{"formula": "hexagonal CoGaU", "sg": "P6̄2m, No. 189", "case": "+2.4% biaxial strain in the (0001) plane, other dimensions held", "xc": "DFT (LDA)", "magnetic moment [μB/atom]": 0.31, "experiment": "unstrained CoGaU (P-62m): saturation moment per atom = 0.1867 μB (1.8 K, spontaneous magnetisation along c)"}
{"formula": "triclinic sodium dimolybdate", "sg": "P1̄, No. 2", "xc": "hybrid DFT (HSE06)", "elastic Debye temperature [K]": 252.3}
{"formula": "tetragonal In₅RuU", "sg": "P4/mmm, No. 123", "xc": "HSEsol", "remark": "not the ground state", "calculated band gap [eV]": 0.00}
{"formula": "Heusler TiCo2Sn", "sg": "Fm-3m", "xc": "rSCAN", "magnetic moment [μB/atom]": 0.50, "experiment": "saturation moment per atom = 0.49 μB"}
{"formula": "orthorhombic ordered Sr₀.₅Ca₀.₅PbSe₂", "sg": "Imma, No. 74", "xc": "MACE-MPA-0 (machine-learned potential)", "bulk modulus [GPa]": 43}
{"formula": "MgZnSe2", "sg": "R3m", "case": "+1.6% biaxial strain in the (10-10) plane", "xc": "PET-MAD-S 1.6+D3(BJ) (machine-learned potential)", "volume [Å³/atom]": 24.5}
{"formula": "HoNi3B2", "sg": "P6/mmm", "xc": "MACE-MPA-0 (machine-learned potential)", "remark": "not the ground state", "volume [Å³/atom]": 11.1}
{"formula": "tetragonal FeRu₆W", "sg": "P4/mmm, No. 123", "case": "+2.25% shear strain between [001] and [110]", "xc": "DFT (PBEsol)", "remark": "not the ground state", "magnetic moment [μB/atom]": 0.00}